First-principles data

Bi2SeTe2 (R3m, no. 160) by HSE06@PBE → computed band gap 0.72 eV; vs measured: Bi2SeTe2 (R-3m): band gap = 0.3 eV
Cs3KBrICl2 (P4/mmm, no. 123) by HSE06@PBE → computed band gap 5.13 eV
AlGaB2N4 (Amm2), +2% uniaxial strain along [001] by PW91 → computed band gap 3.02 eV
Si5C3 (P-43m), +1.5% biaxial strain in the (001) plane by PBE → computed band gap 0.00 eV
silver indium oxide (R-3m, no. 166) by PBE → computed band gap 0.00 eV; vs measured: band gap = 1.9 eV (α, delafossite)
zinc blende gallium arsenide, +1.6% [110] uniaxial strain, lateral dimensions fixed by PBE+D3(BJ) → computed band gap 0.23 eV; vs measured: unstrained GaAs (zincblende, F-43m): band gap = 1.42 eV (300 K, spectroscopic ellipsometry)
Al5GaP6 (P31m), on the lattice of Al5GaAs6 by optB88-vdW → computed band gap 1.61 eV
PZT 50/50 (P4/mmm, no. 123) by HSE06 → computed band gap 2.83 eV
WHfSSe3 (P3m1) by PBE+D3(BJ) → computed band gap 0.00 eV
Al3P2As (Cc, no. 9) by LDA → computed band gap 1.43 eV
Bi4SeTe5 (Cm) by LDA → computed band gap 0.00 eV
HgCd3S4 (P3m1, no. 156) by HSE06@PBE → computed band gap 1.31 eV
MoSnSe4, atomically thin sheet, +2.4% in-plane uniaxial strain perpendicular to the shortest lattice vector by r²SCAN → computed band gap 0.00 eV
TaW5Mo2 (Pm), -1% biaxial strain in the (010) plane by PBEsol → computed band gap 0.00 eV
W2GeSi3 (Cmmm, no. 65), ε_[100] = -3%, uniaxial by PBEsol → computed band gap 0.00 eV
B1 indium nitride, starting from the halite prototype by PBE → computed band gap 0.00 eV; vs measured: InN (P63mc): band gap = 0.68 eV (300 K, direct)